{"compound": "BaCo2O6", "space_group": "P-31m", "method": "r2SCAN", "net magnetic moment μ [μB/atom]": 0.44}
{"compound": "Co₃RuGeSi₃", "space_group": "R3", "method": "optB86b-vdW", "net magnetic moment μ [μB/atom]": 0.11}
{"compound": "SrMn2P2", "space_group": "P-3m1", "method": "PBEsol+U+SOC", "net magnetic moment μ [μB/atom]": 0.70}
{"compound": "MnGaGe", "space_group": "P4/nmm", "system": "(100) in-plane biaxial strain of -2.4%", "experiment": "unstrained MnGaGe (P4/nmm): saturation moment per atom = 0.5533 μB (4.2 K, saturation magnetization)", "method": "PBEsol", "net magnetic moment μ [μB/atom]": 0.53}
{"compound": "Mn₃Pb", "space_group": "Pm-3m", "method": "r2SCAN+SOC", "remark": "not the ground state", "net magnetic moment μ [μB/atom]": 3.01}
{"compound": "CsNdO2", "space_group": "R-3m", "method": "PBEsol", "net magnetic moment μ [μB/atom]": 0.75}
{"compound": "Mg₄CoNiO₆", "space_group": "C2/m", "method": "HSE06", "net magnetic moment μ [μB/atom]": 0.42}
{"compound": "wolframite-type NiMoO₄", "system": "uniaxially strained by -1.2% along [100]", "method": "r2SCAN", "remark": "not the ground state", "net magnetic moment μ [μB/atom]": 0.33}
{"compound": "HfCo₂Cu", "space_group": "P4/mmm", "method": "r2SCAN", "net magnetic moment μ [μB/atom]": 0.22}
{"compound": "SrGdZn₂Ga₂", "space_group": "P-3m1", "method": "HISS", "net magnetic moment μ [μB/atom]": 1.19}
{"compound": "FeIr₂Cd₃", "space_group": "P4/mmm", "method": "HISS", "remark": "not the ground state", "net magnetic moment μ [μB/atom]": 0.58}
{"compound": "YCrF₆", "space_group": "R-3", "system": "(0001) in-plane biaxial strain of -1.5%", "method": "r2SCAN+rVV10", "net magnetic moment μ [μB/atom]": 0.38}
{"compound": "CoRh₂Pd", "space_group": "I-4m2", "method": "rMS-RPBEl", "net magnetic moment μ [μB/atom]": 0.74}
{"compound": "Hf₂FeCu", "space_group": "Fm-3m", "method": "PBEsol+SOC", "net magnetic moment μ [μB/atom]": 0.09}
{"compound": "Hf3VCN3", "space_group": "I4mm", "method": "LDA", "remark": "not the ground state", "net magnetic moment μ [μB/atom]": 0.06}
{"compound": "CuNi₂Co", "space_group": "P4/mmm", "method": "LDA", "net magnetic moment μ [μB/atom]": 0.69}